First-principles data

1. S1 Se1 Sn1 (P3m1), substitutional Nb on the Sn site (NbSn) (site 2 of 2), 25% Nb doping: PBE+D3(BJ) a-axis length 3.666 Å, c 11.88 Å, mean dopant-site bond length (CN = 6) 2.585 Å, volumetric strain based on volume per atom -3.802 %
2. gamma-germanium(IV) nitride (Fd-3m): DFT (PBE) a-axis length 8.312 Å; vs measured: a = 8.213 Å (powder, X-ray diffraction)
3. Ge2 Pd1 Pt3 Si2 (Pm): DFT (r2SCAN) a-axis length 5.675 Å, b-axis lattice constant 3.628 Å, c 6.111 Å, cell angle beta (conventional cell) 90.09 deg
4. Al3 Lu1 O6 (R3): DFT (r2SCAN) a-axis length 4.994 Å, c 13.21 Å